Simulation summary

Compound	Symmetry	Case	Theory	Remark	Result	experimental value
MnGa₄	Im3̄m	+3% shear, axes [110] and [001]	r2SCAN	not the ground state	density of states within about 0.2 eV of the Fermi level 0.283 states/eV per atom; spin polarisation near the Fermi level 68.29 %; largest spin moment on one atom 1.142 μB; energy relative to the unstrained cell 3.434 meV/atom; shear stress 2.165 GPa	MnGa4 (Im-3m): ordered moment 0.8 μB (for Mn, at 1.5 K, by neutron powder diffraction, on a polycrystal)
BaTiO₃ (barium titanate)	I4/m	-	PBEsol	-	volume 15.0 Å³/atom	BaTiO3 (R3m): volume 12.83 Å³/atom (diffraction)
face-centered cubic lithium	-	-	MEAM (force field)	-	shear modulus (Hill average) 5.62 GPa; Young's modulus (Hill average) 14.75 GPa; Poisson's ratio (Hill average) 0.311	Li (Im-3m): shear modulus 4.22 GPa; Li (bcc, Im-3m): Young's modulus 11.47 GPa (83 K), Poisson's ratio 0.36 (polycrystal, derived from measured elastic moduli)
Mg2Au2Ga	Immm	+2% biaxial strain in the (010) plane	PET-MAD-S 1.6 (machine-learned potential)	-	energy relative to the unstrained cell 4.825 meV/atom; mean in-plane stress, positive in tension 2.056 GPa	-